Computed values

FeMnPd6 (space group Fm-3m), (001)-plane biaxial strain: +3%, cell clamped out of plane / r2SCAN / magnetic moment: 1.17 μB per atom
Zr2WTiO8 (space group Pm) / r²SCAN+rVV10 (remark: doubtful: it includes the strain energy of another functional's geometry) / formation energy: -3.18 eV per atom
GaN6Sc2Y3 (space group Cm) / PBEsol / formation energy: -1.58 eV per atom
AgB2C2In (space group P-3m1) / rev-vdW-DF2 / volume: 11.2 Å³ per atom
AlIn4P5 (space group R3m), +2% [0001] uniaxial strain, lateral dimensions fixed / vdW-DF-cx / electron effective mass: 0.08 electron masses
HfSnSi2O8 (space group I-4m2), -3.6% biaxial strain in the (001) plane / PBE / volume: 10.5 Å³ per atom
CInScV (space group P-6m2) / PET-OMat-S (machine-learned potential) / bulk modulus: 103 GPa
InN (space group F-43m) / rev-vdW-DF2 / shear modulus (Hill average): 51.65 GPa / Young's modulus (Hill average): 136.0 GPa / energy relative to the wurtzite structure: 7.40 meV/atom / Poisson's ratio (Hill average): 0.316 / Vickers hardness (empirical estimate): 7.799 GPa / longitudinal speed of sound in a polycrystal: 5.392 km/s; vs measured: InN (P63mc): nanoindentation hardness = 8.8 GPa (295 K, nanoindentation on the basal faces)
SSeSn (space group P3m1), +2.4% strain applied along the [1-100] axis / PBE0@PBE / theoretical smallest direct gap: 2.227 eV
Al3In2N8Sc3 (space group C2/m), ordered C2/m structure with 67% unlike-atom pairs / LDA (remark: doubtful: it includes the strain energy of another functional's geometry) / energy relative to the C2/m order with 33% unlike pairs: 12.53 meV/atom
AgIn (space group P-6m2), +1% uniaxial strain along [11-20] / PBEsol / lattice constant c: 4.509 Å / density: 9.249 g/cm³ / mean distance to the nearest neighbour: 2.911 Å / shortest distance from In to its first shell of neighbours: 2.911 Å / longest distance from In to its first shell of neighbours: 3.223 Å / mean transverse strain: -0.344 %
BaO6PbZr2 (space group Pmm2), (001)-plane biaxial strain: -3%, cell clamped out of plane / HSE06@PBE / theoretical band gap: 5.05 eV
InAlPAs (space group Pmm2), +1% uniaxial strain along [001] / PBEsol (remark: doubtful) / mean electronic relative permittivity: 10.69 / long-wavelength refractive index (mean over directions): 3.269
KO6ScTi2 (space group Fm-3m) / mBJ / electron effective mass: 0.88 electron masses
hexagonal close-packed Al / PBEsol / elastic constant C13: 56.23 GPa / elastic constant C33: 114.2 GPa / elastic constant C44: 11.39 GPa / Poisson's ratio (Hill average): 0.378 / longitudinal speed of sound in a polycrystal: 6.266 km/s / transverse speed of sound in a polycrystal: 2.773 km/s; vs measured: Al (Fm-3m): Poisson's ratio = 0.347 (isotropic-solid value), transverse speed of sound = 3.1 km/s (273 K); Al (phase not stated): longitudinal speed of sound = 6.42 km/s (298 K, orientation average)
AlB2N2P (space group P3m1) / LDA (remark: doubtful: it includes the strain energy of another functional's geometry) / formation energy: -0.85 eV per atom
Li2CdSnSi2 (space group R3m) / MACE-MPA-0 (machine-learned potential) / bulk modulus: 46 GPa
PbGeHf2O6 (space group P4/mmm) / PBE+U (remark: doubtful) / electron effective mass: 0.29 electron masses
WMoO6, sheet / HSE06@PBE (remark: doubtful) / electron affinity: 7.03 eV
Ga2PSb (space group P3m1) / PBEsol / formation energy: -0.17 eV per atom
LaLuO3 (space group P3m1), ε_biax = -1% in the (0001) plane / PBEsol / volume: 14.2 Å³ per atom
CuLi2Sb (space group Fm-3m) / r2SCAN / density of states within about 0.2 eV of the Fermi level: 0.303 states/eV per atom / mean Fermi velocity: 6.185 10⁵ m/s
MgO6Sn2Zn (space group R3), ε_biax = -2.4% in the (0001) plane / PBE+D3(BJ) / volume: 11.4 Å³ per atom
ω-Ti / PBEsol (remark: without LO-TO splitting) / highest zone-center phonon: 225 cm⁻¹